## Al5As2Sb3 in Imm2, orthorhombic
DFT-PBEsol results
longitudinal wave velocity of the polycrystalline aggregate: 5.031 km s⁻¹
transverse elastic wave velocity in the polycrystal: 2.823 km s⁻¹
Debye temperature from elastic constants: 313.8 K

## Ba3Lu4O9 in R3, rhombohedral, uniaxial strain ∥ [1-100]: +1.5%
DFT-r2SCAN results
ΔE vs. the undeformed cell: 1.872 meV/atom
σ (uniaxial, tension positive): 2.480 GPa

## zircon-type yttrium orthovanadate
DFT (LDA) results
volume: 13 Å^3/atom
observed: volume = 13.28 Å³/atom (diffraction)

## Sr2HfS4 in I4/mmm
PET-OMat-S (machine-learned potential) results
volume: 26 Å^3/atom

## BeZnTe2 in Pmn21
DFT-HSE06 results
computed VBM–CBM gap: 2.7 eV

## Sc4Zr2Cr2ON in I4/mmm, tetragonal
DFT-r2SCAN results
DOS within ~0.2 eV of E_F: 0.718 states/eV per atom
spin polarization near the Fermi level: -3.16 %
maximum site-projected spin moment: 3.989 μB

## Ba2IrO4 in I4/mmm, tetragonal, uniaxial strain ∥ [110]: -0.5%
MACE-MPA-0 (machine-learned potential) results
remark: without LO-TO splitting
highest phonon wavenumber at q = 0 (without LO–TO splitting): 486 cm^-1

## zincblende magnesium selenide, +1% isotropic strain within the (110) plane
DD-r2SCANH results
computed VBM–CBM gap: 4.3 eV
observed: unstrained MgSe (zinc blende, F-43m): band gap = 4.05 eV (300 K)

## Ta2TiVSi4 in Pmm2, orthorhombic
PET-OMAD-S (machine-learned potential) results
K_0: 172 GPa

## Pt3SeS3Te2 in P3m1, trigonal, -2.4% isotropic strain within the (0001) plane
rVV10 results
DOS within ~0.2 eV of E_F: 0.338 states/eV per atom
ΔE vs. the undeformed cell: 11.65 meV/atom
half-trace of the in-plane stress tensor (compression negative): -3.569 GPa

## CdZn4Te5 in P3m1
DFT-r2SCAN results
orientationally averaged effective hole mass (harmonic average): 0.371 mₑ

## ZrTa2NbB4 in Pmm2, orthorhombic
DFT-PBEsol results
remark: without LO-TO splitting
highest phonon wavenumber at q = 0 (without LO–TO splitting): 664 cm^-1